DFT results

When the vanadium chromium carbide V<sub>2</sub>Cr<sub>2</sub>C<sub>3</sub> [R-3m] is calculated with DFT-r2SCAN, the largest atomic moment is 1.42 μB, the magnetisation is 0.00 T, the size of the spin polarisation at Fermi level is 0.00 % and the lead of parallel spins over the best other order is -94 meV per magnetic atom.

We ran r²SCAN+U+rVV10 on the copper zinc oxide CuZn<sub>3</sub>O<sub>4</sub> [Pc] (remark: the magnetic order is undecided) and found that its largest atomic moment is 0.70 μB, its magnetisation is 0.00 T and its lead of parallel spins over the best other order is 0.0 meV per magnetic atom.

We ran DFT-r2SCAN on the scandium vanadium nitride Sc<sub>2</sub>VN<sub>3</sub> [P6<sub>3</sub>/mmc] and found that its largest atomic moment is 0.52 μB, its magnetisation is 0.00 T and its lead of parallel spins over the best other order is -6.2 meV per magnetic atom.

We ran DFT-r2SCAN on Ti5FeSb6 [P-3m1] and found that its largest atomic moment is 2.78 μB, its magnetisation is 0.00 T and its size of the spin polarisation at Fermi level is 0.00 %.

When SrTiCu intermetallic [P4/nmm] is calculated with DFT-r2SCAN, the largest atomic moment is 1.09 μB, the magnetisation is 0.00 T, the size of the spin polarisation at Fermi level is 0.00 % and the lead of parallel spins over the best other order is -30 meV per magnetic atom.

We ran DFT-r2SCAN on OSi<sub>2</sub>Ti<sub>5</sub> [Pbam] and found that its largest atomic moment is 0.54 μB, its magnetisation is 0.00 T, its size of the spin polarisation at Fermi level is 0.00 % and its lead of parallel spins over the best other order is -12 meV per magnetic atom.

When the nickel molybdenum oxide NiMoO<sub>3</sub> [P1] is calculated with r²SCAN+U, the largest atomic moment is 1.67 μB, the magnetisation is 0.00 T and the lead of parallel spins over the best other order is -36 meV per magnetic atom.

When WFePt<sub>2</sub> intermetallic [I4/mmm] is calculated with DFT-r2SCAN, the largest atomic moment is 2.89 μB, the magnetisation is 0.45 T, the size of the spin polarisation at Fermi level is 29 % and the lead of parallel spins over the best other order is 6.3 meV per magnetic atom.

When RbNaRuO4 [P-6c2] is calculated with DFT-r2SCAN, the largest atomic moment is 0.77 μB, the magnetisation is 0.00 T and the lead of parallel spins over the best other order is -146.2 meV per magnetic atom.

When the niobium molybdenum oxide Nb<sub>2</sub>MoO<sub>6</sub> [Pbcn] is calculated with DFT-r2SCAN, the largest atomic moment is 0.52 μB, the magnetisation is 0.00 T and the lead of parallel spins over the best other order is -5 meV per magnetic atom.

When MoO<sub>6</sub>SbSc [Cmmm] is calculated with r²SCAN+rVV10 (remark: the magnetic order is undecided), the largest atomic moment is 1.02 μB and the magnetisation is 0.00 T.

When the lanthanum manganese nitride La<sub>5</sub>Mn<sub>3</sub>N<sub>8</sub> [P4/mmm] is calculated with DFT-r2SCAN, the largest atomic moment is 3.18 μB, the magnetisation is 0.00 T, the size of the spin polarisation at Fermi level is 0.00 % and the lead of parallel spins over the best other order is -19 meV per magnetic atom.

When MnFe3Si4 [R3] is calculated with DFT-r2SCAN, the largest atomic moment is 2.23 μB, the magnetisation is 0.68 T, the size of the spin polarisation at Fermi level is 80 % and the lead of parallel spins over the best other order is 12 meV per magnetic atom.

When CrFeLaMnN<sub>4</sub> [P4/nmm] is calculated with DFT-r2SCAN (remark: the magnetic order is undecided), the largest atomic moment is 3.36 μB, the magnetisation is 0.00 T, the size of the spin polarisation at Fermi level is 0.00 % and the lead of parallel spins over the best other order is -57 meV per magnetic atom.

We ran DFT-HSE06 on the barium copper oxide Ba<sub>2</sub>CuO<sub>3</sub> [Immm] and found that its largest atomic moment is 0.62 μB and its magnetisation is 0.00 T.

When the indium tantalum fluoride InTaF<sub>3</sub> [Cmm2] is calculated with DFT-r2SCAN (remark: the magnetic order is undecided), the largest atomic moment is 0.15 μB, the magnetisation is 0.01 T, the size of the spin polarisation at Fermi level is 4 % and the lead of parallel spins over the best other order is 1 meV per magnetic atom.

When the iron aluminum rhodium oxide FeAlRh<sub>2</sub>O<sub>6</sub> [R3] is calculated with r²SCAN+U, the largest atomic moment is 3.93 μB.

When the iron aluminum boride Fe<sub>2</sub>AlB<sub>2</sub> [I4<sub>1</sub>/amd] is calculated with DFT-r2SCAN, the largest atomic moment is 1.57 μB, the magnetisation is 0.77 T, the size of the spin polarisation at Fermi level is 100 % and the lead of parallel spins over the best other order is 69 meV per magnetic atom. Measurements on Fe2AlB2 (Cmmm) find an ordered moment of 1.3 μB (for Fe, at 8 K, by neutron diffraction, on a powder). Measurements on FeAl0.5B (alloy, Cmmm) find a saturation moment per atom of 0.488 μB (5 K, SQUID saturation magnetization).

When the manganese technetium fluoride MnTcF<sub>6</sub> [P2/c] is calculated with r²SCAN+U, the largest atomic moment is 4.10 μB, the magnetisation is 0.00 T and the lead of parallel spins over the best other order is -41 meV per magnetic atom.

When the lithium gadolinium hafnium oxide LiGdHfO<sub>4</sub> [Pnma] is calculated with r²SCAN+rVV10 (remark: the magnetic order is undecided), the largest atomic moment is 6.86 μB, the magnetisation is 0.00 T and the lead of parallel spins over the best other order is -1 meV per magnetic atom.

When the rubidium copper palladium sulfide Rb<sub>6</sub>Cu<sub>4</sub>Pd<sub>5</sub>S<sub>12</sub> [C2/m] is calculated with r²SCAN+rVV10, the largest atomic moment is 0.38 μB, the magnetisation is 0.00 T and the lead of parallel spins over the best other order is -15 meV per magnetic atom.

When ZrCo<sub>2</sub> intermetallic [P6<sub>3</sub>/mmc] is calculated with DFT-r2SCAN, the largest atomic moment is 1.63 μB, the magnetisation is 0.64 T, the size of the spin polarisation at Fermi level is 37 % and the lead of parallel spins over the best other order is 4.1 meV per magnetic atom.

When copper manganite (CuMn<sub>2</sub>O<sub>4</sub>) [P-1] is calculated with r²SCAN+U, the largest atomic moment is 3.31 μB, the magnetisation is 0.00 T and the lead of parallel spins over the best other order is -69.2 meV per magnetic atom.

We ran r²SCAN+rVV10 on CoZnPF [P4/nmm] (remark: the magnetic order is undecided) and found that its largest atomic moment is 0.13 μB, its magnetisation is 0.04 T, its size of the spin polarisation at Fermi level is 6 % and its lead of parallel spins over the best other order is 1 meV per magnetic atom.